Simulation summary

hexagonal CuLaSe₂ (P6₃/mmc) by DD-RSH-CAM -> strong-absorption onset (α = 10 μm⁻¹) 4.130 eV, spectral reflectance at 589 nm 14.37 %, index of refraction at 589 nm 2.221, imaginary refractive index (589 nm) 0.000, index of refraction at 193 nm 2.296, imaginary refractive index (193 nm) 1.410
tetragonal CuSrSF (P4/nmm), uniaxially strained by -1.2% along [001] by GGA-PBEsol -> strong-absorption onset (α = 10 μm⁻¹) 2.821 eV, spectral reflectance at 589 nm 22.23 %, index of refraction at 589 nm 2.779, imaginary refractive index (589 nm) 0.111, index of refraction at 193 nm 2.429, imaginary refractive index (193 nm) 0.848
tetragonal CuOsC₅N₆O (I4mm) by DD-RSH-CAM -> strong-absorption onset (α = 10 μm⁻¹) 6.851 eV, spectral reflectance at 589 nm 5.071 %, index of refraction at 589 nm 1.581, imaginary refractive index (589 nm) 0.000, index of refraction at 193 nm 1.960, imaginary refractive index (193 nm) 0.028
monoclinic NbInO₄ (C2/c), in the unit cell of BiNbO₄ by GGA-PBEsol -> strong-absorption onset (α = 10 μm⁻¹) 2.783 eV, spectral reflectance at 589 nm 21.14 %, index of refraction at 589 nm 2.703, imaginary refractive index (589 nm) 0.000, index of refraction at 193 nm 2.044, imaginary refractive index (193 nm) 1.259
cubic BiInRb₂I₆ (Fm-3m) by GGA-PBEsol -> strong-absorption onset (α = 10 μm⁻¹) 1.055 eV, spectral reflectance at 589 nm 38.15 %, index of refraction at 589 nm 1.871, imaginary refractive index (589 nm) 1.964, index of refraction at 193 nm 1.772, imaginary refractive index (193 nm) 1.707
CdI2-type SiS2 (P-3m1) by r²SCAN+D4 -> strong-absorption onset (α = 10 μm⁻¹) 4.112 eV, spectral reflectance at 589 nm 22.51 %, index of refraction at 589 nm 2.805, imaginary refractive index (589 nm) 0.000, index of refraction at 193 nm 3.570, imaginary refractive index (193 nm) 1.864
tetragonal MgCuAgSiSe₄ (I-4) by optPBE-vdW -> strong-absorption onset (α = 10 μm⁻¹) 1.879 eV, spectral reflectance at 589 nm 27.13 %, index of refraction at 589 nm 3.027, imaginary refractive index (589 nm) 0.631, index of refraction at 193 nm 2.157, imaginary refractive index (193 nm) 2.025
NaZrPO5 (C2/c), +2.4% biaxial strain in the (001) plane by GGA-PBEsol -> strong-absorption onset (α = 10 μm⁻¹) 4.655 eV, spectral reflectance at 589 nm 9.890 %, index of refraction at 589 nm 1.917, imaginary refractive index (589 nm) 0.000, index of refraction at 193 nm 1.689, imaginary refractive index (193 nm) 0.662
trigonal SrSbAsO₆ (P312), [1-100]–[0001] shear strain: +1.5% by DD-RSH-CAM -> strong-absorption onset (α = 10 μm⁻¹) 7.564 eV, spectral reflectance at 589 nm 6.651 %, index of refraction at 589 nm 1.695, imaginary refractive index (589 nm) 0.000, index of refraction at 193 nm 1.883, imaginary refractive index (193 nm) 0.000
monoclinic Cd₂PbRb₂Se₄ (C2/m) by M05 -> strong-absorption onset (α = 10 μm⁻¹) 3.939 eV, spectral reflectance at 589 nm 16.98 %, index of refraction at 589 nm 2.401, imaginary refractive index (589 nm) 0.000, index of refraction at 193 nm 1.938, imaginary refractive index (193 nm) 1.827
triclinic AlGaSTeSe (P1), (100)-plane biaxial strain: -1% by GGA-PBEsol -> strong-absorption onset (α = 10 μm⁻¹) 2.403 eV, spectral reflectance at 589 nm 30.86 %, index of refraction at 589 nm 3.495, imaginary refractive index (589 nm) 0.125, index of refraction at 193 nm 1.644, imaginary refractive index (193 nm) 2.339
ZnN6 (C2), at 6 GPa by r²SCAN+D4 -> strong-absorption onset (α = 10 μm⁻¹) 3.750 eV, spectral reflectance at 589 nm 14.86 %, index of refraction at 589 nm 2.255, imaginary refractive index (589 nm) 0.000, index of refraction at 193 nm 1.673, imaginary refractive index (193 nm) 2.515
cubic Ag₃PO₄ by GGA-PBEsol -> strong-absorption onset (α = 10 μm⁻¹) 3.638 eV, spectral reflectance at 589 nm 15.46 %, index of refraction at 589 nm 2.277, imaginary refractive index (589 nm) 0.186, index of refraction at 193 nm 1.817, imaginary refractive index (193 nm) 0.986; vs expt.: refractive index 1.975 (powder, at 589 nm, grain immersion in index oils)
Cu2ZnSnS4 (Pmn21) by M08-HX -> strong-absorption onset (α = 10 μm⁻¹) 4.599 eV, spectral reflectance at 589 nm 15.47 %, index of refraction at 589 nm 2.296, imaginary refractive index (589 nm) 0.000, index of refraction at 193 nm 2.608, imaginary refractive index (193 nm) 0.771; vs expt.: Cu2ZnSnS4 (I-4): refractive index 2.817 (at 590.4 nm, 300 K, spectroscopic ellipsometry)
cubic perovskite PbSnO3 (Pm-3m) by r²SCAN+rVV10 -> strong-absorption onset (α = 10 μm⁻¹) 3.900 eV, spectral reflectance at 589 nm 17.38 %, index of refraction at 589 nm 2.430, imaginary refractive index (589 nm) 0.000, index of refraction at 193 nm 2.127, imaginary refractive index (193 nm) 1.851
orthorhombic GaIn₅As₃Sb₃ (Pmm2) by TASK -> strong-absorption onset (α = 10 μm⁻¹) 1.888 eV, spectral reflectance at 589 nm 34.22 %, index of refraction at 589 nm 3.679, index of refraction at 193 nm 1.372, imaginary refractive index (193 nm) 2.327